DFT results

r²SCAN predicts that BiCuO₈W₂ (space group P1) has a static dielectric constant ε_0 of 44.

PET-MAD-S 1.6+D3(BJ) (machine-learned potential) predicts that BSe (boron monoselenide) (space group R3̄m) (-0.8% biaxial strain parallel to (0001)) has a lowest q = 0 optical phonon frequency ν_opt (minus sign if imaginary) of 130.5 cm^-1, a κ_l,avg (300 K) of 70.38 W/m-K, a lattice thermal conductivity perpendicular to the c axis at 300 K of 103.7 W/m-K, a κ_L,c(300 K) of 3.829 W/m-K and an average κ_L at 300 K (isotopically pure) of 147.8 W/m-K.

HSE06 gives Lu₂Se₇Zr₂ (space group Fd3̄m) a formation energy per atom of -1.5 eV/atom.

BEEF-vdW gives Y2Sc2Sn2N (space group I4/mmm) a formation energy per atom of -1.1 eV/atom.

PBEsol predicts that SnPb3O6 (space group R3) (remark: doubtful) has a c lattice constant of 19.54 Å.

BLYP predicts that AlNY₃ (space group Pm3̄m) (remark: without LO-TO splitting) has a highest phonon wavenumber at q = 0 (without LO–TO splitting) of 389 cm^-1.

HSE06+BSE predicts that β-beryllium nitride has a real part of the complex refractive index at 589 nm with excitonic effects of 2.215.

PET-OMAD-S (machine-learned potential) predicts that Hg₃I₃P (space group Pm) has a lowest q = 0 optical phonon frequency ν_opt (minus sign if imaginary) of 17.63 cm^-1.

r²SCAN+rVV10 predicts that La₄O (space group Pm3̄m) has an electronic DOS in a window of about ±0.2 eV centered on the Fermi energy of 1.135 states/eV per atom.

TM predicts that PtB (space group P-3m1) has a volume of 11 Å³/atom. In experiments on PtB (P63/mmc), the volume is 9.91 Å³/atom (diffraction).

r²SCAN gives PbPdTi₆ (space group Pm3̄) a v_L (polycrystal) of 5.475 km/s, a transverse acoustic velocity v_T in polycrystalline form of 3.018 km/s and a Debye temperature Θ_D from the average sound velocity of 388.1 K.

LDA gives AlAs₂Ga₃Sb₂ (space group Pmm2) a lowest q = 0 optical phonon frequency ν_opt (minus sign if imaginary) of 46.51 cm^-1.